DFT results

| compound | symmetry | case | functional | remark | result | lab value |
|---|---|---|---|---|---|---|
| NbSiC2 | R3m, No. 160 | -1.5% strain applied along the [1-100] axis | DFT-PBEsol | - | volume 12.0 Å3/atom | - |
| rock salt sodium chloride | Fm-3m, No. 225 | - | DFT-PBE | - | heat of formation -1.83 eV atom⁻¹ | formation enthalpy -411.4 kJ/mol (298 K) |
| Co3Pt2Si10 | I4/mmm, No. 139 | - | WC | doubtful: it includes the strain energy of another functional's geometry | heat of formation -0.53 eV atom⁻¹ | - |
| ZnSnO2 | P4mm, No. 99 | - | RPBE+D3 | doubtful: it includes the strain energy of another functional's geometry | heat of formation -1.07 eV atom⁻¹ | - |
| Pb2SnO3 | P21/m, No. 11 | - | DFT (LDA) | doubtful: the gap is so narrow that the bands may be inverted | average electron effective mass 0.27 m0 | - |
| CdAl3 | P-6m2 | - | DFT (r2SCAN) | - | elastic stiffness coefficient c44 30.20 GPa; ν_H 0.342; longitudinal sound speed in the polycrystalline material 5.007 km s⁻¹; transverse elastic wave velocity in the polycrystal 2.455 km s⁻¹; θ_D^el 315.7 K | - |
| rutile-type silica | - | - | GW (G0W0@PBE) | - | calculated band-gap energy 7.53 eV | optical gap 8.75 eV (single crystal, 290 K, optical absorption threshold) |
| RbO | P-62m, No. 189 | - | DFT-PBEsol | - | heat of formation -1.03 eV atom⁻¹ | Rb2O2 (Immm): formation enthalpy -472 kJ/mol (298 K) |
| Zr6NiZn | Pm-3 | -1.6% uniaxial strain along [111] | PET-MAD-S 1.6 (machine-learned potential) | - | strain energy per atom 1.364 meV atom⁻¹; tension-positive uniaxial stress -1.363 GPa | - |
| Zn3Bi2 | Pn-3m, No. 224 | external pressure of 1.5 GPa | DFT (r2SCAN) | - | volume 26.5 Å3/atom | - |
| manganese dioxide (MnO2) | P42nm, No. 102 | ε = +1% along [110], all other strain components zero | PET-OMat-S (machine-learned potential) | - | strain energy per atom 1.230 meV atom⁻¹; tension-positive uniaxial stress 3.902 GPa | - |
| delta-AuSn | P63/mmc | +2% uniaxial strain along [1-100] | MS2 | - | density of electronic states g(E) within roughly 0.2 eV on either side of the Fermi level 0.329 states/eV per atom; average Fermi velocity 11.26 10⁵ m/s | - |
| HfZrC2 | R-3m, No. 166 | - | DFT-PBEsol | - | density of electronic states g(E) within roughly 0.2 eV on either side of the Fermi level 0.148 states/eV per atom; ħω_p (directional average) 3.315 eV; intraband plasma frequency ω_p (E ∥ ab) 3.321 eV; c-axis unscreened plasma energy 3.304 eV; (ρλ)_avg over directions 30.49 10⁻¹⁶ Ω m²; in-plane ρ_0 × λ (⊥ c) 30.44 10⁻¹⁶ Ω m² | - |
| HgIn2As2Br2 | C2, No. 5 | applied [001]–[010] shear of +1.12% | DFT-PBE | - | average nearest-neighbor distance 2.634 Å; smallest first-neighbour distance of bromine 2.713 Å; longest Br bond length in the first coordination shell 2.875 Å | - |
| B6N5P | Cm, No. 8 | (001)-plane biaxial strain: -2.4% | DFT-PBE | - | average electron effective mass 0.44 m0 | - |
| AuSbO2 | P4mm, No. 99 | - | DFT-PBE | - | calculated density 9.397 g/cm³; average nearest-neighbor distance 2.197 Å; a 3.762 Å; cell parameter along the c axis 4.380 Å; mean bond length between the Sb site and its 4 nearest neighbours 2.125 Å | - |
| BaCaSn2O6 | P4/mmm | - | MACE-MPA-0 (machine-learned potential) | - | volume 14.0 Å3/atom | - |
| PrCoCdIn3 | Cmcm, No. 63 | - | DFT-PBE | - | heat of formation -0.26 eV atom⁻¹ | - |
| B2 YAu | Pm-3m | - | PET-MAD-S 1.6 (machine-learned potential) | - | B_0 79 GPa | - |
| Si2GeC | Cm | +2% uniaxial strain along [010] | MACE-MPA-0 (machine-learned potential) | doubtful: it relaxed to a cell whose proportions differ from the given one's by over 8% | volume 15.1 Å3/atom | - |
| SnGeSi4 | Imm2, No. 44 | - | DFT-PBE | - | average electron effective mass 0.29 m0 | - |
| chalcopyrite CuGaSe2 | I-42d | at 2 GPa | DFT-PBE | without LO-TO splitting | highest optical phonon frequency at Γ 241 cm-1 | CuGaSe2 (chalcopyrite, I-42d) at ambient pressure: highest zone-centre phonon 273 cm⁻¹ (single crystal, E mode, Raman) |
| Ga2BAs3 | Imm2, No. 44 | - | DFT-PBE | - | calculated band-gap energy 0.48 eV | - |
| PbGe7 | Amm2, No. 38 | - | DFT (r2SCAN) | - | volume 25.1 Å3/atom | - |